Computed values

| Formula | Symmetry | System | measured | Theory | Remark | Result |
|---|---|---|---|---|---|---|
| NaNO3 | R3m, no. 160 | - | NaNO3 (R-3c): density = 2.26 g/cm³ (293 to 298 K) | r2SCAN | - | calculated density 2.400 g/cm3; ⟨d_NN⟩ 1.499 angstrom; a 5.028 angstrom; lattice parameter c 8.059 angstrom; average distance from the Na site to its 9 nearest neighbors 2.595 angstrom |
| HfN | P63/mmc | at 5 GPa | HfN (Fm-3m) at ambient pressure: volume = 11.53 Å³/atom (diffraction) | PBEsol | - | cell volume per atom 11.1 A^3/atom |
| LaYSc2O6 | P4/mmm, no. 123 | - | - | HSEsol | - | theoretical smallest direct gap 3.979 eV |
| GeSi11 | C2 | - | - | PBEsol | doubtful | average electron effective mass 0.26 m0 |
| Ti2Ta2NbCo5 | P4/mmm, no. 123 | -1.5% biaxial strain in the (110) plane | - | PBEsol | - | cell volume per atom 13.1 A^3/atom |
| L21 MnRu2Si | - | +1.5% biaxial strain in the (001) plane | - | PBEsol | - | density of states N(E) averaged over approximately E_F ± 0.2 eV 0.579 states/eV per atom; average electron speed at the Fermi level 2.970 10⁵ m/s; spin polarisation near the Fermi level 94.66 %; maximum spin magnetic moment on a single atom 2.869 μB; energy relative to the unstrained structure 7.352 meV atom⁻¹; average in-plane normal stress (+ tensile, − compressive) 6.364 GPa |
| ordered Sn0.5Si0.5O2 | P63mc, no. 186 | on the lattice of GeSiO4 | - | HSE03 | - | theoretical smallest direct gap 5.782 eV |
| ordered In0.5Al0.5N | Cm, no. 8 | - | In0.5Al0.5N (alloy, wurtzite, P63mc): optical gap = 2.56 eV (film, sputtered on sapphire, degenerate n-type 10^20-10^21 cm-3, Burstein-Moss shifted) | r2SCAN0 | - | theoretical smallest direct gap 3.306 eV |
| Ga4Te2SeS | Pm | - | - | PBE+D3(BJ) | - | frequency of the lowest Γ-point optical mode (negative values denote imaginary frequencies) 50.23 1/cm |
| Li2SbNbO6 | R-3, no. 148 | +1.5% uniaxial strain along [0001], other dimensions held | - | PBEsol | - | frequency of the lowest Γ-point optical mode (negative values denote imaginary frequencies) 137.3 1/cm |
| Sn2ZnS2Se | Cm, no. 8 | - | - | LDA | - | calculated density 5.451 g/cm3; ⟨d_NN⟩ 2.428 angstrom; a 15.66 angstrom; unit-cell edge length b 3.950 angstrom; lattice parameter c 4.391 angstrom; ∠(a, c) of the conventional cell 90.96 ° |
| CdSi4 | Fmmm, no. 69 | - | - | PBEsol | - | density of states N(E) averaged over approximately E_F ± 0.4 eV 0.318 states/eV per atom; maximum zone-centre vibrational frequency of the computational cell 441.2 1/cm |
| MnPS3 | C2/m, no. 12 | +2.25% uniaxial strain along [010], other dimensions held | - | LDA+U | - | net magnetization 0.00 Bohr magnetons per atom |
| Ba2ZrTiO6 | Fm-3m, no. 225 | -2.4% uniaxial strain along [001] | - | SevenNet-0+D3(BJ) (machine-learned potential) | - | energy relative to the unstrained structure 6.542 meV atom⁻¹; σ (uniaxial, tension positive) -6.469 GPa |
| AlCu2InO4 | C2/m, no. 12 | - | - | PBEsol | - | formation energy -1.62 eV per atom |
| Nb2MoReS8 | Pmm2, no. 25 | -1.6% uniaxial strain along [100] | - | TPSS | - | density of states N(E) averaged over approximately E_F ± 0.4 eV 0.245 states/eV per atom |